Computed values

LiMnPO5 (space group P-1)
functional: LDA+U
maximum local spin moment: 2.780 μB

CsAlSe₂ (space group No. 40), (110) slab, 11.0 Å film
functional: N12-SX
calculated lowest direct bandgap: 3.329 eV

V₂CoPd (space group No. 123), (110) slab, 7.4 Å film
functional: HSE12s
calculated energy gap: 0.00 eV

Mg₂YAg (space group No. 216)
functional: DFT (r2SCAN)
enthalpy of formation: -0.19 eV/atom

Ti₂NbCN₂ (space group No. 139), (001) slab, 12.8 Å film
functional: HSE12
average DOS within approximately ±0.2 eV of the Fermi level: 0.240 states/eV per atom

geikielite (MgTiO₃) (space group No. 148), substitutional iron impurity at the magnesium site (FeMg), 1 in 8
functional: DFT-PBEsol
total spin magnetic moment of the cell: 4 μB
maximum local spin moment: 3.376 μB

Fe₃Ni₂ (space group No. 53), (001) slab, 11.3 Å film
functional: DFT (r2SCAN)
specific surface energy: 2.23 J m⁻²

AgCo₂NiF₈ (space group No. 65)
functional: DFT-PBEsol
remark: not the ground state
calculated energy gap: 0.00 eV

M'-YTaO4 (space group P2/c), Pb substituting for Ta, 1 in 4
functional: PBEsol0
calculated width of the largest electronic gap close to E_F: 3.670 eV
total spin magnetic moment of the cell: 1 μB
maximum local spin moment: 0.335 μB
experiment: undoped YTaO4 (P2/c): band gap 5.1 eV (powder, absorption edge and luminescence excitation)

RbCuCl3 (space group I4/mcm)
functional: PET-OMat-S (machine-learned potential)
atomic volume: 26.0 Å³/atom
experiment: RbCuCl3 (Pbcn): volume 25.63 Å³/atom (diffraction)

Ta₂WGe₆ (space group No. 21)
functional: hybrid DFT (HSE06)
average DOS within approximately ±0.4 eV of the Fermi level: 0.234 states/eV per atom

Sr₂Pd₂CuGe₃ (space group No. 6)
functional: DFT (r2SCAN)
atomic volume: 20.9 Å³/atom

LaLuW₃O₁₂ (space group No. 9)
functional: B1WC
median energy of optical transitions: 9.535 eV

Ta2NbWRu2 (space group Cmmm), (100) surface, 6.7 Å film
functional: DFT-PBEsol
calculated energy gap: 0.00 eV

Cr4N (space group Fdd2), (010) surface, 6.9 Å film
functional: hybrid DFT (HSE06)
calculated energy gap: 0.00 eV

CoPt (space group No. 141)
functional: hybrid DFT (HSE06)
calculated energy gap: 0.00 eV
experiment: CoPt (P4/mmm): band gap 0 eV (metallic, no gap)

Ca₂MoN₃ (space group No. 2), substitutional carbon impurity at the nitrogen site (CN) (site 2 of 3), 1 in 18
functional: HSE12s
remark: doubtful
calculated width of the largest electronic gap close to E_F: 1.132 eV

Ga3N2P (space group P3m1), (11-20) surface, 8.5 Å film
functional: r2SCAN+D3(BJ)-ATM
ionisation energy: 5.06 eV

AsO2 (space group Pnma)
functional: SevenNet-0+D3(BJ) (machine-learned potential)
enthalpy of formation: -1.18 eV/atom
experiment: As2O4 (phase not stated): formation enthalpy -800.1 kJ/mol (298 K)

RhPt₃Al₄ (space group No. 146), substitutional iridium impurity at the platinum site (IrPt), 1 in 12
functional: DFT (r2SCAN)
a: 6.865 Å
length of lattice vector c: 8.412 Å
doped-site bond distance d_avg, averaged over the 13 nearest neighbours: 2.771 Å
change in cell volume per atom: -0.207 %

HfNb₂Sb (space group No. 63), (001) slab, 7.1 Å film
functional: HISS
average DOS within approximately ±0.2 eV of the Fermi level: 0.624 states/eV per atom

TaSiC2 (space group Cm), (010) surface, 6.5 Å film
functional: PET-OMat-S (machine-learned potential)
specific surface energy: 1.69 J m⁻²

WAu5ZnPd (space group Fmm2)
functional: DFT-PBEsol
average DOS within approximately ±0.4 eV of the Fermi level: 0.608 states/eV per atom

Ca₄In₃ (space group No. 148)
functional: hybrid DFT (HSE06)
remark: doubtful: it includes the strain energy of another functional's geometry
enthalpy of formation: -0.43 eV/atom